Calculated properties

Crystal	Symmetry	System	Theory	Remark	Result	experimental value
NiLiNaRbO2	I-4m2	-	GGA-PBEsol	-	minimum optical phonon frequency ω_min at the Γ point (imaginary modes negative) -140.7 1/cm	-
LiAu6Mn	C2/m	-	GGA-PBEsol	-	DOS within ~0.2 eV of E_F 0.343 states/eV per atom; spin polarisation near the Fermi level -23.06 %; maximum local spin moment 4.021 Bohr magnetons	-
FeMg2O4	Cmmm	spins up-up-down	MS-B86bl	-	maximum local spin moment 1.823 Bohr magnetons; energy relative to the FM-initialized state -154.9 meV per Fe atom	-
Ta3Sn	Pm-3n	at 8 GPa	LAK	-	DOS within ~0.2 eV of E_F 0.982 states/eV per atom	-
BiNiPd6	P4/mmm	-	GGA-PBEsol	-	bulk modulus B_0 173 GPa	-
BiZnAg	C2/m	-	GGA-PBEsol	-	calculated E_gap 0.00 eV	-
InAuNi2	P4/mmm	+0.75% biaxial strain in the (100) plane	r²SCAN	-	length of lattice vector c 3.612 Å; crystallographic density D_x 12.28 g/cm3; mean nearest-neighbor separation 2.686 Å; shortest In nearest-neighbour distance 2.686 Å; d_max from In to its first coordination shell 2.834 Å; ε_⊥ (normal to the (100) plane) -0.808 %	-
Zn2WTi5	I4/mmm	-	r²SCAN	-	volume 16.0 Å^3/atom	-
Pb3Cd2S3Te2	R3m	-	WC	doubtful: it includes the strain energy of another functional's geometry	E_form -0.48 eV atom⁻¹	-
Sn2NaAs2	R-3m	+1.5% uniaxial strain along [1-100]	rev-vdW-DF2	-	DOS within ~0.2 eV of E_F 0.322 states/eV per atom	-
Al2Se5	C2/m	at 1.5 GPa	r2SCAN+D3(BJ)	-	calculated E_g^dir 1.802 eV	-
AlPd2Sr2	Fdd2	-	rev-vdW-DF2	-	volume 24.6 Å^3/atom	volume 24.52 Å³/atom (293 K, diffraction)
In5Zn	Pmma	-	GGA-PBEsol	-	bulk modulus B_0 45 GPa	-
tetragonal zircon bismuth vanadate	-	-	r²SCAN	-	E_form -2.15 eV atom⁻¹	-
Y2Co2CAl2	C2/m	-	GGA-PBEsol	-	crystallographic density D_x 5.301 g/cm3; mean nearest-neighbor separation 2.152 Å; cell parameter a 10.77 Å; lattice parameter b 3.946 Å; length of lattice vector c 6.881 Å; conventional unit cell angle β 129.2 deg	-
Sn3Ag2Au	P63/mmc	-	GGA-PBEsol	-	calculated E_gap 0.00 eV	-